{"compound": "cesium oxide", "space_group": "P42/mnm", "method": "N12", "volume [Å³ per atom]": 37.0, "observed": "Cs2O (R-3m): volume = 33.10 Å³/atom (diffraction)"}
{"compound": "Mo3Rh2Co", "space_group": "P-6m2", "method": "PBEsol", "volume [Å³ per atom]": 13.8}
{"compound": "yttrium copper telluride (YCuTe2)", "space_group": "P2/m", "method": "PET-OMat-S (machine-learned potential)", "volume [Å³ per atom]": 28.1}
{"compound": "SbAlO3", "space_group": "R3m", "method": "MACE-MPA-0 (machine-learned potential)", "volume [Å³ per atom]": 12.1}
{"compound": "zinc telluride", "space_group": "P6422", "system": "+1.5% uniaxial strain along [0001]", "method": "LAK", "volume [Å³ per atom]": 27.7, "observed": "unstrained ZnTe (F-43m): volume = 28.22 Å³/atom (diffraction)"}
{"compound": "Y-Pb compound YPb2", "space_group": "P21/m", "method": "r2SCAN+SOC", "volume [Å³ per atom]": 28.4, "observed": "YPb2 (Cmcm): volume = 27.77 Å³/atom (diffraction)"}
{"compound": "Be2Zn3Se5", "space_group": "R3m", "method": "rev-vdW-DF2", "volume [Å³ per atom]": 20.8}
{"compound": "Si7Sn", "space_group": "I-42m", "method": "PET-OMAD-S (machine-learned potential)", "volume [Å³ per atom]": 21.5}
{"compound": "Mg-Zr compound MgZr3", "space_group": "I4/mmm", "system": "+0.75% biaxial strain in the (001) plane", "method": "r2SCAN+D3(BJ)", "volume [Å³ per atom]": 22.2}
{"compound": "tungsten titanium zirconium sulfide (WTiZr2S8)", "space_group": "C2/m", "method": "HSEsol", "volume [Å³ per atom]": 20.2}
{"compound": "rubidium cadmium tin chloride (Rb2CdSnCl6)", "space_group": "R-3", "method": "LDA", "volume [Å³ per atom]": 28.4}
{"compound": "yttrium scandium indium nitride (YSc3In2N6)", "space_group": "P3m1", "method": "LDA", "volume [Å³ per atom]": 11.9}
{"compound": "Si6CSn2Ge3", "space_group": "C2", "method": "r2SCAN", "volume [Å³ per atom]": 20.7}
{"compound": "BiSr4Te2Br", "space_group": "I4/mmm", "method": "GAM", "volume [Å³ per atom]": 40.0}
{"compound": "Ti2RhAl5", "space_group": "Cmmm", "method": "PBEsol", "volume [Å³ per atom]": 14.9}
{"compound": "C11b AlCr2", "space_group": "I4/mmm", "system": "+2% uniaxial strain along [100]", "method": "LDA", "volume [Å³ per atom]": 12.0}